Simulation summary

[LDA] BiSbSe3, isolated sheet: calculated largest gap near EF = 0.617 eV, calculated energy separation between the highest filled and lowest empty states = 0.617 eV
[HSE06] GeSi3O8 (C2/m): calculated largest gap near EF = 5.959 eV, calculated energy separation between the highest filled and lowest empty states = 5.959 eV
[PBE0@PBE] WMo3S8 (Pmm2): calculated largest gap near EF = 2.081 eV, calculated energy separation between the highest filled and lowest empty states = 2.081 eV
[HSE06@PBE] monoclinic ordered Mg0.25Zn0.75O (Cm), tin substituting for zinc (Sn_Zn) (site 3 of 3), 1 in 18: calculated largest gap near EF = 2.091 eV, calculated energy separation between the highest filled and lowest empty states = 1.204 eV [experiment: Mg0.25Zn0.75O (alloy, wurtzite, P63mc): band gap = 3.8 eV (film, 300 K, optical absorption)]